DFT results

Calculations on SnGe2Se3 in C2/m with LDA yield a formation energy of -0.3 eV per atom.
Calculations on BaPbSn2O6 in Pm with PBEsol yield a calculated smallest direct gap of 1.059 eV.
Calculations on ordered Mg0.75Zn0.25O in Cmmm with MACE-MPA-0 (machine-learned potential) yield a volume of 10 Å³ per atom.
Calculations on NaYF4 in R-3m (uniaxially strained by +0.5% along [0001]) with HSE06 yield a calculated smallest direct gap of 8.832 eV.
Calculations on ordered HgSe0.8Te0.2 in I-4m2 (uniaxially strained by +2% along [001]) with PBEsol yield a lowest optical phonon at the zone centre (negative if imaginary) of 15.18 cm⁻¹.
Calculations on a sheet of ScSbSe2Te with MACE-MPA-0 (machine-learned potential) yield a formation energy of -0.8 eV per atom.
With LDA, we obtain for CoAl3 in P4/mmm ((001)-plane biaxial strain: +2.4%, cell clamped out of plane) (remark: without LO-TO splitting) a highest zone-center phonon of 306 cm⁻¹.
With HSE06+D3(BJ)-ATM, we obtain for W2O3S3 in Cmm2 (remark: doubtful: the step to a band edge, which was taken from another method's bands, may not hold here) a calculated band gap of 0.0 eV.
Calculations on La4N2Se3 in Pnnm with r2SCAN+D3(BJ)-ATM yield a lowest optical phonon at the zone centre (negative if imaginary) of 34.01 cm⁻¹.
With PBE0, we obtain for wurtzite InN a calculated smallest direct gap of 1.415 eV. As measured, it has a band gap of 0.7 eV (wurtzite, 298 K, approximate).
With rev-vdW-DF2, we obtain for NaGaSSe in R3m a calculated smallest direct gap of 0.875 eV.
Calculations on AuPdSn2 in P-31m (at 2 GPa) with PBEsol yield a lattice constant a of 7.162 Å, a lattice constant c of 5.557 Å, a density of 10.91 g/cm³, a mean distance to the nearest neighbour of 2.754 Å, a shortest distance from Au to its first shell of neighbours of 2.751 Å and a longest distance from Au to its first shell of neighbours of 2.779 Å.
Calculations on NbN in I4_1md with HSEsol yield a calculated band gap of 0.9 eV. In the lab, NbN (Fm-3m) shows a band gap of 0 eV (a metal, no gap).
With PBE, we obtain for Ga2AlN3 in P3m1 (under 12 GPa pressure) a volume of 11 Å³ per atom.
With PBE, we obtain for ordered Zr0.25Ti0.75Si0.75Ge0.25 in Pm a formation energy of -0.8 eV per atom.
Calculations on Au2ZnSnS4 in I-42m with PBEsol yield a volume of 22 Å³ per atom.